formula, symmetry, system, method, remark, result, measured
orthorhombic AcBr2I, "Cmcm, no. 63", "+3% uniaxial strain along [010], other dimensions held", HSE06, -, computed band gap 3.83 eV, -
A7 P, R-3m, -, PBEsol, without LO-TO splitting, top optical phonon 344 cm-1, "P (orthorhombic A17 black phosphorus, Cmce): highest zone-centre phonon 467 cm⁻¹ (Raman)"
rhombohedral Li2Hg2PSb, "R3m, no. 160", -, PBEsol, -, bulk modulus 49 GPa, -
AuNO2F6, P2/m, at 2 GPa, SevenNet-0+D3(BJ) (machine-learned potential), -, volume 13.2 Å³/atom, -
Ga7Sb5As2, R3m, -, PET-OMAD-S+D3(BJ) (machine-learned potential), without LO-TO splitting, top optical phonon 258 cm-1, -
monoclinic rubidium bisulfide, "P21/m, no. 11", -1.5% biaxial strain in the (010) plane, r2SCAN+D3(BJ)-ATM, -, "energy relative to the unstrained cell 0.850 meV/atom; mean in-plane stress, positive in tension -0.369 GPa", -
trigonal PbGe8Si3, "P3m1, no. 156", at 1 GPa, r2SCAN, without LO-TO splitting, top optical phonon 396 cm-1, -
rhombohedral CaAl2As2, "R-3m, no. 166", -, HSE06, -, energy of formation -0.81 eV/atom, -
In2C3N6, R32, -, SCAN+rVV10, -, volume 14.2 Å³/atom, -
rhombohedral Pd3WSe5, "R3, no. 146", -, SOGGA, -, volume 18.0 Å³/atom, -
trigonal TiMoSi2C4, "P3m1, no. 156", at 8 GPa, r2SCAN+SOC, -, volume 11.3 Å³/atom, -
PtS, P42/mmc, +1.5% shear strain between [110] and [001], GFN1-xTB (tight binding), doubtful: it relaxed to a cell whose proportions differ from the given one's by over 8%, lowest optical phonon at the zone centre (negative if imaginary) 75.96 cm⁻¹, -